Calculated properties

## LiUBrF4 in C2/m
r2SCAN+U results
maximum spin moment within an atomic sphere: 1.63 μ_B

## Ba3Mo2O9Y in C2/m, #12
r2SCAN+U results
maximum spin moment within an atomic sphere: 0.79 μ_B

## Ba3N6Th2U in C2/m, #12
r²SCAN results
maximum spin moment within an atomic sphere: 0.86 μ_B

## Cs2F2O5U2 in C2/m, #12
r2SCAN+U results
maximum spin moment within an atomic sphere: 0.81 μ_B

## MoO6TaZn2 in P21/m, #11
r2SCAN+U results
maximum spin moment within an atomic sphere: 1.73 μ_B
altermagnetic stabilisation energy, min E_other − min E_AM: -2.1 meV per magnetic atom

## CoPtZnZr in F-43m, #216
r²SCAN results
maximum spin moment within an atomic sphere: 1.62 μ_B

## FeIO6Ra in P312, #149
r²SCAN results
maximum spin moment within an atomic sphere: 3.92 μ_B

## Sc2FeRu4RhB2 in P4/mbm
r²SCAN results
maximum spin moment within an atomic sphere: 3.05 μ_B
mean spin-splitting energy over the uppermost 1 eV of the occupied bands: 0.016 eV
average spin splitting in the lowest 1 eV of unoccupied states: 0.023 eV
maximum current spin polarization: 0.0 %
altermagnetic stabilisation energy, min E_other − min E_AM: -0.1 meV per magnetic atom

## K3PbIrO6 in R-3c
r²SCAN results
maximum spin moment within an atomic sphere: 0.83 μ_B
mean spin-splitting energy over the uppermost 1 eV of the occupied bands: 0.002 eV
average spin splitting in the lowest 1 eV of unoccupied states: 0.006 eV
altermagnetic stabilisation energy, min E_other − min E_AM: 2.4 meV per magnetic atom

## Cr2Cs6O7 in P21/c, #14
r2SCAN+U results
maximum spin moment within an atomic sphere: 1.47 μ_B
altermagnetic stabilisation energy, min E_other − min E_AM: -38 meV per magnetic atom

## B4Fe4Y in P42/n, #86
r²SCAN results
maximum spin moment within an atomic sphere: 1.73 μ_B
altermagnetic stabilisation energy, min E_other − min E_AM: -77 meV per magnetic atom

## AgMg(SeO3)2 in C2/m
r²SCAN results
maximum spin moment within an atomic sphere: 0.41 μ_B

## GdH3 in P-3c1
r²SCAN results
maximum spin moment within an atomic sphere: 6.82 μ_B
altermagnetic stabilisation energy, min E_other − min E_AM: -0.3 meV per magnetic atom

## MnNbP2 in Pnma, #62
r²SCAN results
maximum spin moment within an atomic sphere: 2.86 μ_B
altermagnetic stabilisation energy, min E_other − min E_AM: -48 meV per magnetic atom

## NbFe2Ni9 in P4/mmm
r²SCAN results
maximum spin moment within an atomic sphere: 3.27 μ_B

## CrNbTe5 in P21/m, #11
r2SCAN+rVV10 results
maximum spin moment within an atomic sphere: 3.09 μ_B

## CoHf4P2Pd in Pm, #6
r²SCAN results
maximum spin moment within an atomic sphere: 0.64 μ_B

## FeH4KO14P4 in P-1, #2
r2SCAN+U+rVV10 results
maximum spin moment within an atomic sphere: 4.09 μ_B

## MnPd12Zr3 in P4/mmm, #123
r²SCAN results
maximum spin moment within an atomic sphere: 4.28 μ_B

## Fe6Ge6Hf in Immm, #71
r²SCAN results
maximum spin moment within an atomic sphere: 2.51 μ_B
altermagnetic stabilisation energy, min E_other − min E_AM: -163 meV per magnetic atom
expt.: Fe6Ge6Hf (P6/mmm): ordered moment 1.9 μB (for Fe, at a low temperature, by neutron diffraction, on a powder)

## Ba3PuZr2O9 in P-3m1
r2SCAN+U results
maximum spin moment within an atomic sphere: 3.53 μ_B

## MnSb2Te4 in C2/m, #12
r2SCAN+rVV10 results
maximum spin moment within an atomic sphere: 4.39 μ_B

## GaGe2Sr8 in C2/m, #12
r²SCAN results
maximum spin moment within an atomic sphere: 0.17 μ_B

## Ga3U in Pm-3m, #221
r²SCAN results
maximum spin moment within an atomic sphere: 2.22 μ_B
expt.: ordered moment 0.8 μB (AuCu3 type, for U, neutron diffraction or Mössbauer)